MACE-MPA-0 (machine-learned potential) run on rhombohedral YIn3Ge4O14 [R-3m, rhombohedral] finished: bulk modulus = 188 GPa
PET-OMat-S (machine-learned potential) run on tetragonal Er3Co2Zn [P4/mmm, tetragonal] finished: bulk modulus = 74 GPa
MACE-MPA-0 (machine-learned potential) run on MnPb4 [Fmmm] (remark: not the ground state) finished: bulk modulus = 32 GPa
MACE-MPA-0 (machine-learned potential) run on tetragonal Hg2Cd3S4Se [I-4m2, tetragonal] finished: bulk modulus = 47 GPa
PBEsol run on rhombohedral ordered Hg0.25Zn0.75S [R3m, rhombohedral] finished: bulk modulus = 72 GPa
PET-OMat-S (machine-learned potential) run on orthorhombic Rb2NiBrCl2I [Amm2, orthorhombic] finished: bulk modulus = 10 GPa
r²SCAN run on Sc2PAs [P63/mmc] finished: bulk modulus = 97 GPa
MACE-MPA-0 (machine-learned potential) run on monoclinic Cs4CdZnSn2 [C2/m, monoclinic], on the lattice of Rb4CdZnSn2 finished: bulk modulus = 17 GPa
r²SCAN run on AsNO [Cc] finished: bulk modulus = 45 GPa
r²SCAN run on tetragonal TiNi2Pd [P4/mmm, tetragonal] finished: bulk modulus = 206 GPa
PBEsol run on cubic TiCu3 [Pm-3m, cubic] finished: bulk modulus = 146 GPa
HSE06 run on CdPo [F-43m] finished: bulk modulus = 34 GPa
PET-MAD-S 1.6 (machine-learned potential) run on tetragonal Hf2GeAs3 [P-4m2, tetragonal] finished: bulk modulus = 102 GPa
rVV10 run on monoclinic Ge2H8NO2P [P21/c, monoclinic] (remark: doubtful: it relaxed to a cell whose proportions differ from the given one's by over 8%) finished: bulk modulus = 11 GPa
r²SCAN run on orthorhombic RhAgCu2 [Pmm2, orthorhombic] finished: bulk modulus = 166 GPa
MACE-MPA-0 (machine-learned potential) run on MgZnMo2P4 [P-3m1] finished: bulk modulus = 90 GPa
PBEsol run on tetragonal SrHg4Ge3 [P4/mmm, tetragonal] finished: bulk modulus = 56 GPa
MACE-MPA-0 (machine-learned potential) run on monoclinic Co2CuPtPd2Si6 [Pm, monoclinic] finished: bulk modulus = 110 GPa
PET-MAD-S 1.6 (machine-learned potential) run on orthorhombic TiMoAuAl5 [Pmm2, orthorhombic] finished: bulk modulus = 127 GPa
PBEsol run on Cr2AlC [R3m] finished: bulk modulus = 201 GPa [experimental value: Cr2AlC (P63/mmc): bulk modulus = 166 GPa (compression in a diamond-anvil cell)]
PET-OMat-S (machine-learned potential) run on monoclinic Ti2CoAl4 [Cm, monoclinic] finished: bulk modulus = 110 GPa
HSE06 run on hexagonal Ba5Ga6 [P-6m2, hexagonal], on the lattice of Ba5Al6 finished: bulk modulus = 24 GPa
r2SCAN+D3(BJ) run on monoclinic C14H8S2 [P21/c, monoclinic] finished: bulk modulus = 12 GPa
MACE-MPA-0 (machine-learned potential) run on monoclinic Ba4RhAu [C2/m, monoclinic] finished: bulk modulus = 11 GPa
SevenNet-l3i5 (machine-learned potential) run on MgBe2Zn3Te6 [P3m1] finished: bulk modulus = 43 GPa
MACE-MPA-0 (machine-learned potential) run on hexagonal Co4PdNi [P-6m2, hexagonal] finished: bulk modulus = 191 GPa
BLYP run on 9R-BaGeO3 [R-3m, rhombohedral] finished: bulk modulus = 94 GPa
PBEsol run on monoclinic Co7Ga3 [C2/m, monoclinic] finished: bulk modulus = 206 GPa
PET-OMat-S (machine-learned potential) run on monoclinic Ca2RuPtO6 [C2/m, monoclinic] finished: bulk modulus = 150 GPa
PET-OMat-S (machine-learned potential) run on Ti3NbNi2 [P4/mmm] finished: bulk modulus = 141 GPa
PBEsol run on Mg2SnCdS4 [C2/m], on the lattice of Mg2SnCdSe4 finished: bulk modulus = 39 GPa
PET-OMat-S (machine-learned potential) run on Cd8SeS3Te4 [C2] finished: bulk modulus = 41 GPa